DFT results

r²SCAN+rVV10 run on ZrAg2SrCl8 [P-1] finished: electron band mass = 2.70 m_e
DFT (r2SCAN) run on Ba3Pd2Ga2 [Immm] finished: absorptive part of the interband relative permittivity at 0.5 eV = 45, absorptive part of the interband relative permittivity at 0.75 eV = 30, absorptive part of the interband relative permittivity at 1 eV = 19, absorptive part of the interband relative permittivity at 1.25 eV = 19, absorptive part of the interband relative permittivity at 1.5 eV = 21, absorptive part of the interband relative permittivity at 2 eV = 15
r²SCAN+rVV10 run on PaCs2Cl2F4 [C2/m] finished: protactinium site moment = 0.77 μ_B
DFT (r2SCAN) run on ScTiCoNi [F-43m] finished: density of electronic states at ε_F = 0.97 per eV per atom
DFT (r2SCAN) run on Sr2InGe [P21/m] finished: mean imaginary dielectric constant ε₂ due to interband transitions at wavelengths of 800 to 2500 nm = 8.7
r²SCAN+U+rVV10 run on V3SBr6Cl [Cm] finished: saturation magnetization = 0.26 T
DFT (r2SCAN) run on La2Al3Ge [Pmm2] finished: bare conduction-electron plasma energy E_p = 3.17 eV, smallest eigenvalue of the unscreened plasma frequency tensor = 2.78 eV, energy of the lowest plasmon mode = 13.13 eV, Q_LSP (−ε′/ε″) at 633 nm = 0.06, solar absorptance at zero transmittance = 48 %, visible light transmittance of a 10 nm film = 30 %
DFT (r2SCAN) run on CaY2Si6 [P6/mmm] finished: bare conduction-electron plasma energy E_p = 6.00 eV, smallest eigenvalue of the unscreened plasma frequency tensor = 4.25 eV, energy of the lowest plasmon mode = 15.54 eV, Q_LSP (−ε′/ε″) at 633 nm = 1.0, solar absorptance at zero transmittance = 30 %, visible light transmittance of a 10 nm film = 26 %
DFT (r2SCAN) run on LiCAF (LiCAF) finished: G = 39.0 GPa, modulus of elasticity = 99.7 GPa, Poisson's ratio ν = 0.28, ρ = 3.00 g/cm3, bulk modulus B = 74.7 GPa, universal anisotropic index = 1.1; vs observed: Young's modulus = 96 GPa, density = 2.94 g/cm³ (colquiriite, measured specific gravity)
r²SCAN+rVV10 run on Co2TaTe3 [P21/m] finished: magnetic moment per atom = 0.00 μ_B/atom
DFT (r2SCAN) run on TbAsSe [Pnma] finished: σ_abs/V for a small spherical nanoparticle in water at λ = 400–700 nm = 13 μm²/μm³, σ_abs/V for a small spherical nanoparticle in water at λ = 700–1350 nm = 3.3 μm²/μm³
DFT (r2SCAN) run on Ni2Ti2Mg [P4/mbm] finished: Bader volume averaged over Mg sites = 6.3 Å³, Bader volume averaged over Ti sites = 11.7 Å³, Bader volume averaged over Ni sites = 21.6 Å³
DFT (r2SCAN) run on Pb3Sc5 [P63/mcm] finished: enthalpy of formation = -0.60 eV atom⁻¹; vs observed: formation enthalpy = -490 kJ/mol (give or take 0.03, by direct synthesis calorimetry)
r²SCAN+rVV10 run on C2H2CuN3 [P-1] finished: first-neighbor distance r(C–H) = 1.08 Å, first-neighbor distance r(C–N) = 1.32 Å, first-neighbor distance r(Cu–N) = 1.92 Å
DFT (r2SCAN) run on CdAuEu [Pnma], 151Eu Mössbauer effect finished: Eu Mössbauer isomer shift with respect to EuF3 = -7.6 mm/s, Eu quadrupole coupling constant = 8.06 mm/s, electric field gradient V_zz at Eu = 6.41 ×10²¹ V/m², (V_xx − V_yy)/V_zz at the Eu site = 0.38
r²SCAN+rVV10 run on C23H34O3 [P1] finished: dE_g/dP = -25.6 meV/GPa, theoretical dE_g/d ln V = 0.32 eV, theoretical direct-gap volume deformation potential a_V = 0.08 eV, bulk modulus B = 12.4 GPa
r²SCAN+U run on FeMnLaSrO6 [Cm] finished: first-neighbor distance r(Mn–O) = 1.90 Å, first-neighbor distance r(Fe–O) = 1.98 Å, first-neighbor distance r(La–O) = 2.46 Å, first-neighbor distance r(Sr–O) = 2.51 Å
r²SCAN+rVV10 run on NpOBr [P4/nmm] finished: in-plane electron effective mass m*_ab = 3.6 m_e, electron effective mass along c = 25 m_e
DFT (r2SCAN) run on PdBaSi4 [C2/m] finished: ρλ product along the least favorable axis = 101 ×10⁻¹⁶ Ω m²
DFT (r2SCAN) run on Pt5Rh2Co [Fmmm] finished: average volume per atom = 14.6 Å³/atom
DFT (r2SCAN) run on V4Ir5Al [P4/mmm] finished: maximum local spin magnetic moment μ_spin within a sphere = 0.76 μ_B
DFT (r2SCAN) run on Ru2BaGe2 [I4/mmm] finished: magnitude of the Ru quadrupole coupling constant = 78.6 MHz, highest ν_NQR(Ru) = 23.6 MHz, electric field gradient V_zz at Ge = 10.4 ×10²¹ V/m², (V_xx − V_yy)/V_zz at the Ge site = 0.00, magnitude of the Ge quadrupole coupling constant = 49.4 MHz, highest ν_NQR(Ge) = 8.24 MHz
DFT (r2SCAN) run on Zn8Pt2Pd [Immm] finished: spectral width of the hyperbolic regime = 0.00 eV, mean imaginary dielectric constant ε₂ due to interband transitions at wavelengths of 800 to 2500 nm = 37
hybrid DFT (HSE06) run on ordered NaGa0.5Al0.5Se2 [I-4] finished: theoretical lowest direct bandgap = 3.23 eV, theoretical SOC-corrected band gap = 3.18 eV